Formula	Space group	Case	observed	Functional	Volume [Å³ per atom]
Mg₂HgZn₃Se₆	P3m1, no. 156	-	-	PBEsol	24.6
RbYRuH₆	F-43m, no. 216	-	-	LDA	10.9
CuAu-ordered GaAlAs2	P-4m2	at 1 GPa	-	PET-OMat-S (machine-learned potential)	23.3
CsKZrF₆	P312, no. 149	-4.5% (10-10) biaxial strain	-	PET-MAD-S 1.6 (machine-learned potential)	21.9
InVSe₂	P-6m2, no. 187	-	-	r2SCAN	21.8
tungsten digermanide (WGe₂)	I4/mmm, no. 139	+1% axial strain in the [110] direction	-	BLYP	16.6
TaNb₂Hg₆In₃	Cmmm, no. 65	-	-	r2SCAN+D3(BJ)+SOC	21.7
Ta2GeSi3	Amm2	-	-	r2SCAN+rVV10	14.9
BaRh₂AsP	I4mm, no. 107	-	-	HISS	20.1
hexagonal diamond elemental tin	-	-	Sn (I41/amd): volume 27.05 Å³/atom (diffraction)	vdW-DF2	40.5
CdMgTe2	P4/mmm	-	-	r2SCAN	27.4
Zn₂Al	I4/mmm, no. 139	-	-	optB88-vdW	16.8